Computed values

At the HSE level, stannite Cu2HgGeTe4 [I-42m] (on the lattice of Cu2HgSiTe4) shows a computed band gap of 0.40 eV. At the HSE level, Ba2WO5 [No. 62] (uniaxial strain ∥ [001]: +2%) shows a computed band gap of 4.26 eV. As measured, unstrained Ba2WO5 (Pnma) has a band gap of 3.9 eV (powder, UV-vis diffuse reflectance). At the HSE level, NbTa2Ru3 [No. 65] shows a computed band gap of 0.00 eV. According to DFT-LDA, Cd3SSe2 [No. 44] has a computed band gap of 0.40 eV. According to HSE, Pt5SiAs [P4/mmm] (on the lattice of Ni5SiAs) has a computed band gap of 0.00 eV. According to GGA-PBEsol, Ge5Si3 [Pm] has a computed band gap of 0.17 eV. At the HSE level, HfTi3Ge2C6 [No. 156] (at the lattice parameters of HfTi3Si2C6) shows a computed band gap of 1.53 eV. At the PBEsol+DMFT level, CoPt3 [C2/m] (+1.2% biaxial strain in the (001) plane) shows a computed band gap of 0.00 eV. According to HSE, In2AlGaN3P [No. 8] has a computed band gap of 0.00 eV. According to TM, Y3AlN [No. 221] (+1.6% equibiaxial strain in (111), other strain components zero) has a computed band gap of 0.00 eV. At the GGA-PBEsol level, Zn4SSeTe2 [No. 8] (uniaxial strain ∥ [010]: -3%) shows a computed band gap of 0.21 eV. At the HSE level, fluorite-type CoSi2 (+3% biaxial strain parallel to (110)) shows a computed band gap of 0.00 eV.